First-principles data

| Crystal | Space group | System | Functional | Remark | Result | experimental value |
|---|---|---|---|---|---|---|
| Hf2CaSrO6 | Imm2, #44 | - | DD-PBE0 | - | calculated Eg^dir 6.443 eV | - |
| Mg3Sr2O5 | Immm, #71 | under uniaxial strain of +1.6% in the [001] direction, other dimensions fixed | HISS | - | calculated Eg^dir 4.199 eV; strain energy per atom 2.463 meV atom⁻¹; uniaxial stress (tension positive) 3.788 GPa | - |
| CaGe3S4 | Pm | +1.2% biaxial strain in the (010) plane | r2SCANh | - | calculated Eg^dir 1.172 eV | - |
| La4Se3O4 | Amm2, #38 | -0.8% isotropic strain within the (010) plane | HSE | - | calculated Eg^dir 2.019 eV | unstrained La4Se3O4 (Amm2): band gap = 1.9 eV (powder, diffuse reflectance) |
| double perovskite TaAlSr2O6 | - | P = 2 GPa | r²SCAN | - | calculated Eg^dir 4.130 eV | - |
| wurtzite BAs | P63mc, #186 | - | mTASK | - | calculated Eg^dir 2.748 eV | BAs (zinc blende, F-43m): smallest direct gap = 4.12 eV (300 K, spectroscopic ellipsometry) |
| AuAgBr2Cl2 | P-1, #2 | -4.5% isotropic strain within the (001) plane | HSE06+D3(BJ) | - | calculated Eg^dir 1.345 eV | - |
| HgNO2 | P21/c, #14 | P = 1.5 GPa | rVV10 | - | calculated Eg^dir 1.828 eV | - |
| B2NP | P3m1, #156 | +1% isotropic strain within the (10-10) plane | HSE | - | calculated Eg^dir 1.739 eV; strain energy per atom 3.268 meV atom⁻¹; mean biaxial stress (tension positive) 6.021 GPa | - |
| Cs2Sr2PBi | P4mm, #99 | +1.5% isotropic strain within the (100) plane | HSE | - | calculated Eg^dir 1.406 eV | - |
| LiGeNO | Pmmn, #59 | - | BLYP | - | calculated Eg^dir 1.015 eV | - |
| Si2C3 | I-4m2, #119 | P = 5 GPa | HSE | - | calculated Eg^dir 2.559 eV | - |
| YSr2SbO6 | C2/m, #12 | - | HSE | - | calculated Eg^dir 5.896 eV | - |
| Be3CdS3Se | Pmm2, #25 | +1.5% uniaxial deformation along [100] | DD-RSH-CAM | - | calculated Eg^dir 4.157 eV | - |
| ordered Mg0.75Hg0.25O | Cmmm, #65 | - | r²SCAN | - | calculated Eg^dir 1.642 eV | - |
| PtSnSeS2 | C2/m | -2.25% biaxial strain in the (010) plane | LDA (VWN) | doubtful: the step to a band edge, which was taken from another method's bands, may not hold here | calculated Eg^dir 1.009 eV | - |